DFT results

With r2SCAN+rVV10, we obtain for Ag2S2O7 (P-1, no. 2) a volume of 12.5 Å³/atom.
With r²SCAN, we obtain for TaCo2B4 (Immm, no. 71) (species: H2O) an energy given off on taking up H2O of 1.52 eV per molecule and a mass that the first step takes up as H2O of 7.9 %.
With r²SCAN, we obtain for Hf4BN3 (Cmcm) a calculated band gap of 0.00 eV.
Experimentally, VP (P63/mmc) has a volume of 13.62 Å³/atom (diffraction). Calculations on NiAs-type VP (P63/mmc) with PBEsol yield a volume of 12.9 Å³/atom.
With r2SCAN+rVV10, we obtain for a (110)-oriented ordered MgTe0.5S0.5 surface (I-42d, no. 122) a surface energy of 0.59 J/m2.
Calculations on a (311)-oriented Ni2InO4 surface (Fd-3m, no. 227) with r²SCAN yield an adsorption energy of H by r2SCAN of -1.605 eV, an adsorption energy of CO by r2SCAN of -1.07 eV and an adsorption energy of H less that of CO by r2SCAN of -0.53 eV.
Measurements on Ba2NiWO6 (Fm-3m) find a band gap of 3.2 eV (powder, UV-visible diffuse reflectance). With HSE06, we obtain for double perovskite Ba2NiWO6 a calculated least direct gap of 4.72 eV, a density of 7.76 g/cm³ and an energy above competing phases of -23 meV/atom.
Calculations on K2TlGdI6 (P21/c, no. 14) with r²SCAN yield a density of 4.46 g/cm³, an energy above competing phases of -2 meV/atom and a cohesive energy of 3.02 eV/atom.
Calculations on Sc15In16AsO48 (R3, no. 146) with r2SCANh yield an energy of formation of -2.74 eV/atom.
With r²SCAN, we obtain for YPt2Si2 (P4/nmm, no. 129) a density of 10.37 g/cm³, an energy above competing phases of -63 meV/atom, a cohesive energy of 6.13 eV/atom and a states at Fermi level of 0.44 per eV per atom.
With r²SCAN, we obtain for Zr4Pd2N (Fd-3m, no. 227) (no spin) a density of 8.08 g/cm³, a cohesive energy of 6.12 eV/atom and a states at Fermi level of 0.644 per eV per atom.
Calculations on Hf2TiC3 (P-3m1, no. 164) with r²SCAN yield a shear modulus of 189 GPa and a Young's modulus of 453 GPa.
With HSE06, we obtain for Ca23Ge4AsO32 (P1, no. 1) an energy of formation of -2.66 eV/atom.
Calculations on Se on the As site in ordered BeGe0.5Si0.5As2 (I-4, no. 82) with the study of a defect (r2SCAN, against HSE06's band edges) yield a defect's formation energy in mid-gap, under the growth that favours it of 1.13 eV.
Calculations on Zr4N5 (C2/m) with OFR2 yield a density of 6.12 g/cm³ and a states at Fermi level of 0.21 per eV per atom.
Calculations on TlFeF6 (R-3, no. 148) with HSE06 yield a calculated least direct gap of 4.42 eV, a density of 5.06 g/cm³ and an energy above competing phases of 9 meV/atom.
Calculations on interstitial Al in PtB (R-3m, no. 166) with r²SCAN (remark: with the framework broken) yield a binding energy of one added Al atom of -0.04 eV.
With HSE06 with spin-orbit coupling, we obtain for ZnIn2SnAs4 (I-42m, no. 121) a linear coefficient of the conduction edge's spin splitting in HSE06 of 0.10 eV Å, a share of Rashba's pattern in the conduction edge's spins in HSE06 of 0.00 %, a share of the conduction edge's spins on one axis in HSE06 of 50 %, an overall share of the conduction edge's spins on one axis in HSE06 of 50 %, a valley splitting of the valence edge in HSE06 of 0.000 meV and an excess of the least direct gap over the band gap with spin-orbit coupling in HSE06 of 0.00 eV.
With r²SCAN, we obtain for Mn3Ni5 (P4/mmm, no. 123) a bulk modulus of 169 GPa.
Calculations on TiP2S6 (Fdd2, no. 43) with r2SCAN+rVV10 yield a density of 2.25 g/cm³, an energy above competing phases of -34 meV/atom and a cohesive energy of 4.06 eV/atom.
Calculations on a (130)-oriented PbLa5Te4 surface (I4/m, no. 87) with r2SCAN+rVV10 yield a surface energy of 0.63 J/m2.
Calculations on a neutral In vacancy in Y3InO6 (Ia-3, no. 206) with r²SCAN yield a change of the net moment by a vacancy of 1 μB.
With r²SCAN, we obtain for the (01-15) surface of NdIr3 (R-3m) a work function of 3.98 eV.
With r²SCAN, we obtain for the (11-20) surface of SrGaAs (P3m1) an adsorption energy of whole NH3 in r2SCAN of -0.80 eV.
With vdW-DF-cx, we obtain for Ga2GeSe (I-42d) a density of 5.06 g/cm³ and an energy above competing phases of 13 meV/atom.
With r²SCAN, we obtain for Cu2InBSe4 (I-4, no. 82) a calculated band gap of 0.95 eV.
With r²SCAN, we obtain for cubic BaNbO3 a phonon-limited resistivity at 300 K along the best direction in r2SCAN of 9.94 μΩ cm, a ratio of the highest to the lowest resistivity by direction in r2SCAN of 1.00, a phonon-limited resistivity at 77 K by Ziman's formula in r2SCAN of 0.51 μΩ cm, a rise of the phonon-limited resistivity with temperature at 300 K in r2SCAN of 0.504 % per K, a Drude lifetime of the electrons at 300 K in r2SCAN of 22.6 fs and a plasma energy in r2SCAN of 4.67 eV.
With r²SCAN, we obtain for Y2Ir2Al (Immm, no. 71) a volume of 20.2 Å³/atom.
With r²SCAN, we obtain for a (114)-oriented Pt2AuH2 surface (I4/mmm, no. 139) an adsorption energy of whole H2 in r2SCAN of -0.44 eV.
Calculations on KZnScTe3 (Cmcm, no. 63) with the study of doping limits (r2SCAN, against HSE06's band edges) yield a n-type doping limit below the conduction-band bottom of 0.29 eV and a p-type doping limit above the valence-band top of -0.37 eV.
With r2SCAN+rVV10, we obtain for ordered MgTe0.25Se0.75 (P-43m, no. 215) a calculated band gap of 2.63 eV.
Calculations on a neutral Cd vacancy in Pt2CdSb (Pbcm) (Cd-rich) with r2SCAN+rVV10 yield a defect formation energy of 2.43 eV.